CuC2N4H3 (P21/c): theory against experiment

### Volume
| source | value | notes |
|---|---|---|
| measured | 9.71 Å³/atom | 293 K, diffraction |
| r2SCAN+rVV10 | 9.04 Å³/atom | calculated |